Crystal	Space group	Case	Functional	Result	observed
orthorhombic V5Si6As4	#35	-	DFT-r2SCAN	ρ_calc 5.68 g/cm³; E_compound − E_competing phases 42 meV per atom; cohesive energy Ec 4.61 eV per atom; N(EF) 0.34 per eV per atom	-
tetragonal lutetium niobate	#141	-	DFT-r2SCAN	cell volume per atom 14 A^3/atom	-
Fe3V2O8(AsO4)	Cmcm	-	r²SCAN+U	bulk modulus B 99 GPa	-
hexagonal barium oxide	#194	-	the study of doping limits (r²SCAN, against HSE06's band edges)	lowest Fermi level attainable by p-type doping, referenced to the VBM -0.01 eV; n-type doping limit (E_CBM − EF) -0.33 eV	-
hexagonal W3Ir3C2	#187	-	DFT-r2SCAN	cell volume per atom 13 A^3/atom	-
orthorhombic TaGaSi	#63	(101) face	DFT-r2SCAN	work function Φ 4.3 eV	-
cubic CuNb4S8	#216	-	DFT-PBEsol	net magnetic moment μ 0.0 Bohr magnetons per atom	-
trigonal HgTiTeO6	#149	-	r²SCAN+rVV10	bulk modulus B 128 GPa	-
tetragonal LaCr4C4	#87	neutral vacant carbon site	DFT-r2SCAN	change in net spin moment caused by a single vacancy 1.88 μ_B	-
KTa6Ni30Cu6Te6	Cmmm	-	r²SCAN+rVV10	modulus of elasticity in shear 34 GPa; elastic modulus (E) 83 GPa	-
tetragonal Pt6SnSb	#99	-	DFT-r2SCAN	area-weighted mean surface energy from the Wulff construction 0.85 J m-2; area fraction of the dominant facet family in the Wulff shape 56 %; flatness of the minimum-surface-energy crystal shape 2.74; equilibrium crystal shape (ECS) elongation 1; equilibrium morphology sphericity 0.77; formation energy at a particle size of 5 nm -0.144 eV per atom	-
monoclinic Ba3Pt2Bi7	#10	(10-1) face	r²SCAN+rVV10	work function Φ 3.6 eV	-
orthorhombic In3AsSe3	#31	-	G0W0@r²SCAN (with r²SCAN's spin-orbit coupling added)	calculated G0W0+SOC direct band gap 1.22 eV; calculated energy of the minimum direct gap above Eg in G₀W₀ with SO coupling 0.02 eV	-
triclinic Mg5Zn14AlO(OH)20F19	#1	(10-1) face	DFT-r2SCAN	surface energy γ 0.7 J m-2	-
TiV2W4Tl	I4/mmm	-	DFT-r2SCAN	modulus of elasticity in shear 54 GPa; elastic modulus (E) 147 GPa	-
rhombohedral Mo3IrPtB3	#160	-	DFT-r2SCAN	formation enthalpy -0.2 eV per atom	-
orthorhombic CoTaTe2	#53	-	r²SCAN+rVV10	cell volume per atom 23 A^3/atom	CoTaTe2 (P21/c): volume = 22.21 Å³/atom (298 K, diffraction)
HfMnCo4	F-43m	-	DFT-r2SCAN	ρ_calc 10.12 g/cm³; E_compound − E_competing phases -24 meV per atom; cohesive energy Ec 5.01 eV per atom; N(EF) 1.07 per eV per atom	-
NaNb6Ge6Sb6	P4/nmm	-	r²SCAN+rVV10, for its lowest face	γs 0.23 J m-2; work function 2.70 eV	-
β-sodium gallate	-	-	a fit to the RPA's screening (on r²SCAN's bands)	screening parameter μ 1.32 Å⁻¹	-
triclinic Ba4Ni3Cr(P2O7)4	#1	-	r²SCAN+U	bulk modulus B 49 GPa	-
monoclinic LaSb3S6	#11	-	r²SCAN+rVV10	ρ_calc 4.52 g/cm³; E_compound − E_competing phases 4 meV per atom; cohesive energy Ec 3.98 eV per atom	-
orthorhombic ordered In0.5Ga0.5As	#26	-	DFT-r2SCAN	bulk modulus B 64 GPa	-
orthorhombic Ir4ZnAl3	#47	-	DFT-r2SCAN	modulus of elasticity in shear 133 GPa; elastic modulus (E) 339 GPa	-